{"formula": "Cd3Hg2SeTe4", "sg": "I-4m2", "xc": "PBEsol", "min. optical phonon freq. at Γ (imag. as negative) [cm^-1]": 21.47}
{"formula": "BaSr2MgTe4", "sg": "P2/m", "xc": "r2SCAN", "min. optical phonon freq. at Γ (imag. as negative) [cm^-1]": 35.93, "average ε∞": 5.930, "mean long-wavelength refractive index": 2.435}
{"formula": "Mg6IrRh2Cu3", "sg": "C2/m", "case": "P = 3 GPa", "xc": "LDA", "mean density of states in a window of roughly ±0.4 eV centred on EF [states/eV per atom]": 0.331}
{"formula": "RbKLiBi", "sg": "P2_1/m", "xc": "HSE06", "average volume per atom [Å3/atom]": 39}
{"formula": "RuO2", "sg": "P42/mnm", "case": "+1.12% shear strain between [100] and [001]", "xc": "PBEsol+DMFT", "calculated band gap Eg [eV]": 0.0, "expt.": "unstrained RuO2 (P42/mnm): band gap 0 eV (a metal, no gap)"}
{"formula": "NaInHfF6", "sg": "P312", "xc": "PET-MAD-S 1.6 (machine-learned potential)", "min. optical phonon freq. at Γ (imag. as negative) [cm^-1]": 44.76}
{"formula": "CuAgCdSiS2Te2", "sg": "C2", "xc": "LAK", "remark": "doubtful: it includes the strain energy of another functional's geometry", "E_form [eV/atom]": -0.4}
{"formula": "WTa2", "sg": "P-1", "xc": "PBEsol", "min. optical phonon freq. at Γ (imag. as negative) [cm^-1]": 105.5}
{"formula": "GaAl5SbAs5", "sg": "P3m1", "case": "-4.5% biaxial strain parallel to (0001)", "xc": "TPSSh", "calculated band gap Eg [eV]": 0.5}
{"formula": "TiTaRe2Mo4", "sg": "R-3m", "xc": "HSE06", "remark": "doubtful: it includes the strain energy of another functional's geometry", "E_form [eV/atom]": -0.2}
{"formula": "hcp Au", "sg": "P6_3/mmc", "xc": "HSE06", "mean density of states in a window of roughly ±0.2 eV centred on EF [states/eV per atom]": 0.244, "mean carrier speed at the Fermi energy [10⁵ m/s]": 15.95}
{"formula": "ZnTe", "sg": "P6_422", "case": "uniaxial ε_[0001] = +2.25%, ε⊥ = 0", "xc": "WC", "remark": "without LO-TO splitting", "ω_max(Γ) [cm^-1]": 189, "expt.": "unstrained ZnTe (zinc blende, F-43m): highest zone-centre phonon 177 cm⁻¹ (single crystal, 300 K, off-resonance Raman)"}
{"formula": "K2SrIn", "sg": "P4/mmm", "xc": "PET-OMat-S (machine-learned potential)", "K0 [GPa]": 8}
{"formula": "MoZn8", "sg": "I4/mmm", "xc": "r2SCAN", "average volume per atom [Å3/atom]": 14}
{"formula": "In3Ga2P5", "sg": "R3m", "xc": "PBEsol", "min. optical phonon freq. at Γ (imag. as negative) [cm^-1]": 41.36, "isotropic average of the lattice thermal conductivity tensor at 300 K [W/mK]": 31.86, "lattice contribution to the thermal conductivity normal to the c axis at 300 K [W/mK]": 34.28, "isotopically pure lattice thermal conductivity κ_pure at 300 K, averaged over x, y and z [W/mK]": 32.52}
{"formula": "SrCa2Ga", "sg": "P4/mmm", "xc": "LDA", "remark": "without LO-TO splitting", "ω_max(Γ) [cm^-1]": 174}
{"formula": "CdBe4SSe4", "sg": "I-4m2", "xc": "PBEsol", "remark": "doubtful", "harmonic average of the effective mass of holes over crystal directions [m0]": 0.469}
{"formula": "PbGe", "sg": "Cm", "xc": "LDA", "calculated band gap Eg [eV]": 0.0}
{"formula": "Cd4MgSeTe4", "sg": "I-4m2", "xc": "HSE06", "remark": "without LO-TO splitting", "ω_max(Γ) [cm^-1]": 275}
{"formula": "KNaBa2Br6", "sg": "R3", "case": "-1.5% biaxial strain parallel to (0001)", "xc": "r2SCAN+SOC", "average volume per atom [Å3/atom]": 39}
{"formula": "YInSc2Te2", "sg": "P4mm", "case": "-0.8% biaxial strain in the (001) plane", "xc": "r2SCAN", "min. optical phonon freq. at Γ (imag. as negative) [cm^-1]": 31.64}
{"formula": "Cu2InAlTe4", "sg": "I-4", "xc": "PET-MAD-S 1.6+D3(BJ) (machine-learned potential)", "single-crystal elastic constant C44 [GPa]": 29.99, "Poisson's ratio (Voigt–Reuss–Hill average)": 0.327, "longitudinal wave speed cL in a polycrystal [km/s]": 3.724, "polycrystalline transverse sound velocity [km/s]": 1.887, "θD^el [K]": 206.7}
{"formula": "Hg4SSe2Te", "sg": "R3m", "xc": "r2SCANh", "calculated band gap Eg [eV]": 0.0}
{"formula": "MgZn5S4Se2", "sg": "P3m1", "xc": "r2SCAN", "min. optical phonon freq. at Γ (imag. as negative) [cm^-1]": 36.00, "average ε∞": 5.381, "mean long-wavelength refractive index": 2.320, "birefringence n∥ − n⊥ relative to the optic axis": -0.004}